Simulation summary

With SevenNet-0 (machine-learned potential), we obtain for MnNiO2 (space group Cmmm) a volume of 10.5 Å³ per atom. With HSE06 hybrid DFT, we obtain for Pb2Sb2O7 (space group Imma) (remark: without LO-TO splitting) a highest zone-center phonon frequency of 777 cm⁻¹. With PET-OMat-S (machine-learned potential), we obtain for MgCdHgSe3 (space group P3m1) a formation energy of -0.68 eV per atom. Calculations on GeSnS2Te2 (space group P3m1) with rVV10 (remark: without LO-TO splitting) yield a highest zone-center phonon frequency of 294 cm⁻¹. With r2SCAN+D3(BJ)-ATM, we obtain for Sr2ZrTiO6 (space group C2/m) (-1.6% equibiaxial strain in (001)) (remark: without LO-TO splitting) a highest zone-center phonon frequency of 842 cm⁻¹. Calculations on Ag4TeSe5 (space group I4/m) with HSE06 hybrid DFT yield a theoretical band gap of 0.00 eV. With DFT-LDA, we obtain for Cu2ZrBi2 (space group P-3m1) an elastic constant C33 of 52.60 GPa, an elastic constant C44 of 6.08 GPa, a Poisson's ratio (Hill average) of 0.357, a longitudinal speed of sound in a polycrystal of 2.747 km/s, a transverse speed of sound in a polycrystal of 1.295 km/s and an elastic Debye temperature of 154.0 K. Calculations on Ge5SiC2 (space group R3m) with PET-OMat-S (machine-learned potential) yield a lowest optical phonon at the zone centre (negative if imaginary) of 58.68 cm⁻¹. With rigid-ion Morse (force field), we obtain for akimotoite (magnesium metasilicate) (space group R-3) (uniaxially strained by +1.5% along [1-100]) a volume of 9.3 Å³ per atom. In experiments on unstrained MgSiO3 (R-3), the volume is 8.75 Å³/atom (diffraction). Calculations on InSc2Zr (space group P4/mmm) with HSE06 hybrid DFT (remark: doubtful: it includes the strain energy of another functional's geometry) yield a formation energy of -0.30 eV per atom. Calculations on Ga2SeTe2 (space group Cc) with DFT (PBEsol) yield a mean electron effective mass of 0.23 electron masses. Calculations on CsMgZn3As3 (space group Pmm2) with PET-OMAD-S (machine-learned potential) yield a shear modulus (Hill average) of 21.43 GPa, a Young's modulus (Hill average) of 53.79 GPa, a Poisson's ratio (Hill average) of 0.255, a longitudinal speed of sound in a polycrystal of 3.554 km/s, a transverse speed of sound in a polycrystal of 2.038 km/s and an elastic Debye temperature of 236.1 K. With DFT (PBEsol), we obtain for Cu2CoSiSe4 (space group I-42m) a density of states within about 0.4 eV of the Fermi level of 0.434 states/eV per atom and a largest spin moment on one atom of 1.903 μB. With DFT (PBEsol), we obtain for CdSnGeZnO4 (space group Pm) a lowest optical phonon at the zone centre (negative if imaginary) of 62.30 cm⁻¹. Calculations on Zn2CdHgS3Se (space group Pm) (-1.2% equibiaxial strain in (001)) with PET-OMAD-S (machine-learned potential) (remark: without LO-TO splitting) yield a highest zone-center phonon frequency of 319 cm⁻¹. With HSE06 hybrid DFT, we obtain for NaScAg2Cl6 (space group R3) a lattice constant a of 6.833 Å, a lattice constant c of 18.27 Å, a density of 3.348 g/cm³, a mean distance to the nearest neighbour of 2.559 Å and a mean distance from Ag to its 6 nearest neighbours of 2.843 Å.